[HSE] orthorhombic ordered In0.5Ga0.5P0.5As0.5 [#26]: theoretical band gap = 1.36 eV
[AM05] In3GaAl2N6 [P3m1]: theoretical band gap = 0.53 eV
[HSE] monoclinic Cd1 Pb2 S1 Se1 Te1 [#8]: theoretical band gap = 0.83 eV
[HSE06+D3] ZrTeS4 [P2/m]: theoretical band gap = 1.51 eV
[evGW@r²SCAN] stannite Cu2CdSiTe4 [I-42m], +1.5% biaxial strain in the (001) plane, other dimensions held: theoretical band gap = 1.03 eV
[HISS] SnGeSeTe [R3m], +3% biaxial strain in the (0001) plane, other dimensions held: theoretical band gap = 1.00 eV
[HSE] monoclinic ordered Al0.5In0.5As0.25Sb0.75 [#5]: theoretical band gap = 1.13 eV
[HSE] tetragonal perovskite SrHfO3, biaxially strained by +4.5% in the (100) plane, cell otherwise fixed: theoretical band gap = 5.18 eV; vs lab value: unstrained SrHfO3 (cubic perovskite, Pm-3m): band gap = 6.1 eV
[rev-vdW-DF2] tetragonal Hg2AuCu intermetallic [#123]: theoretical band gap = 0.00 eV
[HSE] trigonal ordered ScIn0.5Ga0.5O3 [#164], -1% uniaxial strain parallel to [0001]: theoretical band gap = 3.75 eV
[HSE] monoclinic zinc tungsten sulfide ZnWS4 [#15]: theoretical band gap = 0.36 eV
[rSCAN] HfRuIrGa [F-43m]: theoretical band gap = 0.00 eV
[HSE] rhombohedral B2 Ge1 O6 Pb1 [#148]: theoretical band gap = 5.51 eV
[GGA-PBEsol] rhombohedral Au1 C4 K3 N4 [#161]: theoretical band gap = 4.46 eV
[optB88-vdW] cubic O1 Te3 Zn4 [#215], -1.5% biaxial strain parallel to (001): theoretical band gap = 0.00 eV
[evGW@r²SCAN] monoclinic C2 Hg1 N2 S2 [#14], in the unit cell of C2HgN2Se2: theoretical band gap = 5.78 eV
[r²SCAN] hexagonal ordered KAgSe0.5Te0.5 [#187]: theoretical band gap = 0.29 eV
[r²SCAN] monoclinic ordered Na0.5Li0.5AuPbTe2 [#3], -3% uniaxial strain parallel to [100]: theoretical band gap = 1.10 eV
[DD-RSH-CAM] tetragonal I3 Li7 O2 [#139]: theoretical band gap = 6.56 eV
[r²SCAN] In2O3 [Pbcn], +3% biaxial strain in the (010) plane, other dimensions held: theoretical band gap = 1.17 eV; vs lab value: unstrained In2O3 (cubic bixbyite, Ia-3): band gap = 2.9 eV (indirect)
[GAM] 1T-HfS2, under an applied pressure of 8 GPa: theoretical band gap = 0.60 eV; vs lab value: HfS2 (P-3m1) at ambient pressure: band gap = 2.0 eV (indirect)
[HISS] Ni4LiCu [P2/m]: theoretical band gap = 0.00 eV
[LDA+SOC] V [Im-3m]: theoretical band gap = 0.00 eV; vs lab value: band gap = 0 eV (a metal, no gap)
[DD-r²SCANH] NOF [P212121], at 4.5 GPa (remark: doubtful: the cells may differ in a second way, such as a distortion that only some of them made, so their differences needn't come from the stated change): theoretical band gap = 5.86 eV
[HSE] tetragonal ordered ZnSe0.75Te0.25 [#121]: theoretical band gap = 2.24 eV
[r²SCAN] monoclinic Sc6 Si1 Sn2 Te3 [#12], under an applied pressure of 0.5 GPa: theoretical band gap = 0.00 eV
[HSE] tetragonal IrCu8 intermetallic [#139], -0.75% uniaxial strain parallel to [110]: theoretical band gap = 0.00 eV
[HSE] tetragonal ordered Sr0.75Ca0.25H2 [#139]: theoretical band gap = 1.50 eV
[r²SCANh] Sc2Te3 [P-3m1]: theoretical band gap = 1.20 eV
[r²SCAN+rVV10] trigonal IrPt2Al2 intermetallic [#164], under an applied pressure of 20 GPa: theoretical band gap = 0.00 eV
[HISS] trigonal ordered HgSe0.625Te0.375 [#156], in the unit cell of Cd8Se5Te3: theoretical band gap = 0.00 eV
[CAM-B3LYP] monoclinic Ag2CO3, under an applied pressure of 2.5 GPa: theoretical band gap = 5.27 eV; vs lab value: Ag2CO3 (monoclinic, P21/m) at ambient pressure: band gap = 2.5 eV